Calculations on Al2Pd2Sr (I4/mmm) with PBEsol yield a crystal density of 5.87 g/cm³ and a density of states at the Fermi level of 0.56 per eV per atom.
Calculations on ZrTi (P-6m2) with r²SCAN yield an enthalpy of formation of 0.05 eV atom⁻¹.
With r2SCAN+rVV10, we obtain for BaCrO3 (P4/mmm) a crystal density of 6.63 g/cm³ and an atomization energy per atom of 5.57 eV atom⁻¹.
With optB86b-vdW, we obtain for AuCN (P6mm) a calculated bandgap energy of 0.97 eV.
Calculations on Pb3Hg (Pm-3m) with r2SCAN+rVV10 yield an enthalpy of formation of 0.02 eV atom⁻¹.
Calculations on PtYSi (Pnma) with r2SCAN+rVV10, from the optical spectrum yield a plasma frequency of the Drude term of 4.17 eV.
With DD-RSH-CAM with spin-orbit coupling, we obtain for matlockite-type BiOBr a calculated minimum direct energy gap less the fundamental gap with the dielectric-dependent range-separated hybrid DD-RSH-CAM of 0.21 eV.
Calculations on α-MoSi2 (I4/mmm) with r²SCAN yield a net spin moment of 0.00 μ_B/atom.
Calculations on TaBO4 (I41/amd) with r²SCAN yield a high-frequency relative permittivity of 4.78, a wavenumber of the lowest optical phonon at the Γ point of 162 cm-1, a highest Γ-point phonon frequency including LO–TO splitting of 1164 cm-1 and an average frequency ω_avg of the polar lattice vibrations of 358 cm-1.
With r²SCAN, we obtain for RhSCl (P63mc) an atomic volume of 20.5 Å^3/atom.
With r²SCAN, we obtain for monoclinic NaN3 a crystal density of 1.93 g/cm³, a signed distance to the hull of all other phases (positive above) of -20 meV/atom and an atomization energy per atom of 3.99 eV atom⁻¹. Experiment gives NaN3 (hexagonal, R-3m) a density of 1.846 g/cm³ (293 K).
Calculations on NaTl2Sn (I4/mmm) with linear response in PBEsol yield a total EPC strength of 0.87.
With r2SCAN, of the electrons alone, at long wavelengths, we obtain for PbGeBr2Cl2 (P21/m) a birefringence δ of 0.230 and a refractive index (RI) of 2.292.
Calculations on C2H2I2 (P21/c) with r2SCAN+rVV10 yield an enthalpy of formation of 0.24 eV atom⁻¹.
With optB86b-vdW, we obtain for PbInAlSe3 (P3m1) an atomic volume of 25.4 Å^3/atom.
Calculations on TaSbAs (C2/m) with r²SCAN yield an enthalpy of formation of -0.32 eV atom⁻¹.
Calculations on TeO2 (P21/c) with optB86b-vdW yield an atomic volume of 15.3 Å^3/atom. Experiment gives TeO2 (P41212) a volume of 14.66 Å³/atom (diffraction).
Calculations on PbHgNa2 (F-43m) with linear response in PBEsol yield a total EPC strength of 0.36.
Calculations on BiHg2BeF7 (Pc) with HSE06 yield an atomic volume of 17.0 Å^3/atom.
With r2SCAN+rVV10, we obtain for CsPCl6 (R-3m) a crystal density of 2.88 g/cm³, a signed distance to the hull of all other phases (positive above) of 36 meV/atom and an atomization energy per atom of 2.69 eV atom⁻¹.
Calculations on ordered Na0.5Li0.5Cl (Fd-3m) with r2SCAN+rVV10 yield a calculated bandgap energy of 6.47 eV.
With r²SCAN, we obtain for KS2Cl7 (P-1) a crystal density of 2.06 g/cm³, a signed distance to the hull of all other phases (positive above) of 45 meV/atom and an atomization energy per atom of 2.20 eV atom⁻¹.
Calculations on AuMnLiTe2 (P3m1) with r2SCAN+rVV10 yield a m_e* of 0.55 m_0.
Calculations on GaLaSrO4 (I4mm) (temperature: 300) with r²SCAN yield a lattice thermal conductivity along the most conductive direction at 300 K (BTE, r2SCAN) of 4.17 W m-1 K-1, a mean κ_lat at 300 K with no phonon–isotope scattering (r2SCAN phonon BTE) of 4.07 W m-1 K-1, a proportion of heat-carrying phonon scattering due to four-phonon interactions in an r2SCAN BTE calculation at 300 K of 14 % and a MFP below which phonons contribute 50% of κ_lat at 300 K (r²SCAN, BTE) of 45.1 nm.